Simulation summary

monoclinic Tl2TeI6 (P21/c, no. 14); DFT (LDA); calculated VBM–CBM gap 1.25 eV; vs observed: optical gap = 1.47 eV (optical)
KEuPSe4 (P21/m); PBE0; heat of formation -1.13 eV atom⁻¹
Er-211 (Er211); HSEsol (remark: of the electrons alone, at long wavelengths); refractive index 2.06; birefringence δ 0.0578
cotunnite-type strontium hydride; DFT-HSE06; cell volume per atom 14.8 Å^3/atom; vs observed: volume = 14.93 Å³/atom (293 K, diffraction)
1T-nickel ditelluride (P-3m1, no. 164); vdW-DF-cx; longitudinal sound velocity 3.74 km/s; transverse speed of sound 2.03 km/s; θ_Debye 236 K
hexagonal Pr3Ga3Ge2O10S3 (P-62c, no. 190); vdW-DF2; a 10.389 angstrom; lattice constant c 7.583 angstrom
B2 IrAl (Pm-3m, no. 221); r2SCAN+rVV10, corrected for spin-orbit coupling; heat of formation -0.99 eV atom⁻¹; vs observed: formation enthalpy = -185.5 kJ/mol, or -0.9613 eV/atom (powder, direct synthesis calorimetry)
cubic CdSc2S4 (Fd-3m, no. 227); BEEF-vdW; calculated VBM–CBM gap 1.12 eV; vs observed: band gap = 2.3 eV (spinel)